DFT results

Q: What does Boltzmann equation in PET-MAD, on a structure that the potential relaxed and DFT didn't, with Sc's mass set to 102.9 give for orthorhombic ScLaSe3 (Pnma) (temperature: 300, grain: 10, mass of: Sc, mass: 102.9)?
A: The mean lattice thermal conductivity at 300 K by the Boltzmann equation in a learned potential, with one element's mass changed is 1.34 W/(m K), the lattice thermal conductivity in its best direction at 300 K by the Boltzmann equation in a learned potential, with one element's mass changed is 1.84 W/(m K), the lattice thermal conductivity in its worst direction at 300 K by the Boltzmann equation in a learned potential, with one element's mass changed is 1.05 W/(m K), the ratio of the best direction's lattice thermal conductivity to the worst's at 300 K by the Boltzmann equation in a learned potential, with one element's mass changed is 1.75, the mean lattice thermal conductivity with one isotope of each element at 300 K by the Boltzmann equation in a learned potential, with one element's mass changed is 1.35 W/(m K) and the mean width of the phonons, as a share of their frequency, at 300 K by the Boltzmann equation in a learned potential, with one element's mass changed is 2.03 %.

Task: estimate the r2SCAN+rVV10 result for the (0001) surface of Bi2In2Se5 (P-3m1).
Answer: surface energy 0.1 J/m2

Q: What does AMSET without the carriers' screening of phonons (r2SCAN's bands fitted to HSE06's, with spin-orbit coupling) give for Cu2Ga2Se3S (C2)?
A: The mobility of electrons at 600 K by AMSET is 286 cm²/(V s), the Seebeck coefficient with 10¹⁹ electrons per cm³ at 600 K by AMSET is -158 μV/K, the mobility of electrons at 600 K by AMSET along the second-best axis is 289 cm²/(V s), the rate at which polar phonons scatter electrons in the pure crystal at 600 K is 36.3 per ps, the share of polar phonons in the pure crystal's scattering of electrons at 600 K is 93 % and the conductivity with 10¹⁹ electrons per cm³ at 600 K by AMSET is 297 S/cm.

Q: What does r2SCAN+rVV10 with the gap of HSE06, with independent particles give for trigonal Ga2Mg2S5 (P-3m1)?
A: The film's extinction coefficient k at 193 nm is 1.76 and the film's refractive index n at 193 nm is 3.03.

Q: What does HSE give for cubic GeV2O7 (Pa-3)?
A: The calculated band gap is 4.1 eV.

Task: estimate the r²SCAN result for the (110) surface of GdPt2O4 (I41/a).
Answer: surface energy 1.7 J/m2

Q: What does Boltzmann transport at a constant relaxation time (r2SCAN's bands fitted to HSE06's, with spin-orbit coupling) give for rhombohedral PdBa4O6 (R-3c) (temperature: 900, bands: hse06, doping: 19)?
A: The Seebeck coefficient with 10¹⁹ electrons per cm³ at 900 K from the bands alone is -614 μV/K, the conductivity mass with 10¹⁹ electrons per cm³ at 900 K is 5.42 mₑ, the complexity factor with 10¹⁹ electrons per cm³ at 900 K is 0.6, the peak power factor with electrons at 900 K for 10 fs is 22.1 μW/(cm K²), the peak power factor with electrons at 900 K for 10 fs along the best axis is 28.2 μW/(cm K²) and the ratio of the best axis's peak power factor with electrons at 900 K to the worst axis's at that doping is 1.5.

Q: What does HSE give for hexagonal La2O2S (P-3m1)?
A: The calculated band gap is 4.1 eV.

Q: What does Boltzmann equation in r2SCAN+rVV10 give for trigonal Th2N2S (P-3m1)?
A: The share of the lattice thermal conductivity that is tunnelling between modes at 300 K by the Boltzmann equation in r2SCAN is 0.29 %, the ratio of the best direction's lattice thermal conductivity to the worst's at 300 K by the Boltzmann equation in r2SCAN is 1.85, the lattice thermal conductivity in its worst direction at 300 K by the Boltzmann equation in r2SCAN is 12.60 W/(m K), the mean width of the phonons, as a share of their frequency, at 300 K by the Boltzmann equation in r2SCAN is 0.68 % and the mean lattice thermal conductivity at 300 K by the Boltzmann equation in r2SCAN is 19.74 W/(m K).

Task: estimate the r²SCAN result for hexagonal Ga3Sr2Si (P-6m2).
Answer: volume 25 Å³/atom

Task: estimate the r²SCAN result for tetragonal Sc2AsSe (I41/amd).
Answer: shear modulus 59 GPa and Young's modulus 145 GPa

Q: What does r²SCAN give for MgV4S8 (F-43m)?
A: The depth of absorption at 30.4 nm by TDDFT is 93.8 nm, the depth of absorption at 58.4 nm by TDDFT is 11.7 nm, the reflectance at 30.4 nm by TDDFT is 0.11 % and the reflectance at 58.4 nm by TDDFT is 19.5 %.

Q: What does r²SCAN give for tetragonal Al5RuMn4(110) surface (P4/m)?
A: The work function is 4.1 eV.

Task: estimate the r²SCAN result for NaCl-type scandium bismuthide.
Answer: density 7.77 g/cm³, energy above competing phases 10 meV/atom, cohesive energy 4.00 eV/atom and states at Fermi level 0.15 per eV per atom

Task: estimate the r²SCAN result for BaPd3As (Imma).
Answer: bulk modulus 88 GPa

Task: estimate the r²SCAN result for orthorhombic Nb2O5 (niobium(V) oxide) (Pmmn).
Answer: calculated band gap 2.8 eV
Experiment gives Nb2O5 (phase not stated) a band gap of 3.4 eV (n-type).

Task: estimate the perturbation theory (r2SCAN) result for tetragonal Zn4MgTe5 (I-4) (temperature: 600, bands: hse06, carriers: electrons, doping: 19).
Answer: electronic permittivity, as AMSET was given it 7.1

Q: What does an optimally tuned hybrid with spin-orbit coupling give for monoclinic AuHgTeF (P21/m)?
A: The calculated band gap is 2.4 eV.

Q: What does r²SCAN give for monoclinic Ta3Th2Si4 (P21/c)?
A: The formation energy is -0.7 eV/atom.

Task: estimate the GGA-PBEsol result for orthorhombic AuPd2Ti2 (Cmcm).
Answer: magnetic moment 0.0 μB/atom

Task: estimate the r2SCAN's bands fitted to HSE06's (with spin-orbit coupling) result for tetragonal AlInCu2Se4 (I-4).
Answer: band gap of the bands used, in HSE06 with spin-orbit coupling 1.42 eV

Task: estimate the r²SCAN result for orthorhombic La4O4Se3 (Amm2).
Answer: electronic permittivity by r2SCAN 7.27

Q: What does a learned potential, Reuss's bound at 300 K, on a structure that the potential relaxed and DFT didn't give for orthorhombic ZrGe2 (zirconium digermanide) (Cmcm)?
A: The Reuss bulk modulus at 300 K by a learned potential is 114.1 GPa.

Task: estimate the phonons alone in r2SCAN, at 300 K result for orthorhombic RhScH3 (Cmcm).
Answer: mean free path of electrons at 300 K in r2SCAN 28.3 nm

Q: What does r2SCAN with the coupling to phonons give for Co3NiSi8 (Pm-3m)?
A: The Sommerfeld coefficient γ in r2SCAN, with any correction for spin-orbit coupling is 8.70 mJ/(mol K²).

Q: What does G0W0@PBEsol give for hexagonal CuCaP (P63/mmc) (start: PBEsol)?
A: The lifetime of electrons at 2 eV by G0W0 from PBEsol is 8.1 fs, the inelastic mean free path of electrons at 2 eV by G0W0 from PBEsol is 3.5 nm, the lifetime of holes at 2 eV by G0W0 from PBEsol is 8.7 fs, the inelastic mean free path of holes at 2 eV by G0W0 from PBEsol is 3.4 nm and the inelastic mean free path of electrons at 5 eV by G0W0 from PBEsol is 0.9 nm.

Q: What does HSE give for orthorhombic GaSm3O6 (Cmc21)?
A: The volume is 14 Å³/atom.
Experiment gives GaSm3O6 (Cmc21) a volume of 14.28 Å³/atom (diffraction).

Task: estimate the perturbation theory (r2SCAN) result for monoclinic In2Ag2GeS6 (Cc).
Answer: electronic permittivity, as AMSET was given it 6.0

Task: estimate the phonons alone in PBEsol, with the spins held in order, at 300 K result for orthorhombic FeMnB2 (Pmc21).
Answer: phonon-limited resistivity at 300 K 51.18 μΩ cm and phonon-limited mean free path of electrons at 300 K 4.9 nm

Task: estimate the r²SCAN result for rhombohedral ZnYPO (R-3m).
Answer: electronic permittivity by r2SCAN 7.65

Task: estimate the r²SCAN result for tetragonal Fe2TmSi2 (I4/mmm) (remark: 4f moments left out).
Answer: magnetic moment 1.0 μB/atom

Task: estimate the r²SCAN result for monoclinic CdRhSr (P21/c).
Answer: formation energy -0.3 eV/atom